DFT results

Cd3Ag5Zn8 (Pm-3m) | PBEsol | mean atomic volume: 15.9 A^3/atom
WSSe (P-3m1) | PBE+D3(BJ) | mean atomic volume: 18.6 A^3/atom
rhombohedral ZnIn2S4 | LDA | mean atomic volume: 22.0 A^3/atom; vs experiment: volume 22.65 Å³/atom (diffraction)
thenardite (Na2SO4) (Fddd) | PET-MAD-S 1.6 (machine-learned potential) | mean atomic volume: 12.4 A^3/atom; vs experiment: volume 12.67 Å³/atom (diffraction)
Hf3S4Se2 (Cm) | PBE+D3(BJ) | mean atomic volume: 22.5 A^3/atom
SrBaIrO4 (I4mm) | PBEsol | mean atomic volume: 14.5 A^3/atom
YScAl2O6 (R3) | SevenNet-l3i5 (machine-learned potential) | mean atomic volume: 10.9 A^3/atom
Hf2Al3NbC6 (C2) | PBE | mean atomic volume: 11.1 A^3/atom
Al3Ga3As2P4 (Cm) | WC | mean atomic volume: 21.4 A^3/atom
PbSnO2 (R3m) | LDA | mean atomic volume: 17.5 A^3/atom
ordered In0.75Ga0.25AlO3 (R3) | PBEsol | mean atomic volume: 9.9 A^3/atom
ordered In0.5Al0.5P0.5As0.5 (R3m) | LDA | mean atomic volume: 23.4 A^3/atom
YNi2 (Fd-3m) | PBE | mean atomic volume: 15.5 A^3/atom; vs experiment: volume 15.36 Å³/atom (diffraction)
NaAg4Cl5 (P-1) | PBE+D4 | mean atomic volume: 21.5 A^3/atom
ordered Ge0.5Si2.5C (Amm2) | PBEsol | mean atomic volume: 14.8 A^3/atom
CoCu3 (Pm-3m) | EAM (force field) | mean atomic volume: 11.6 A^3/atom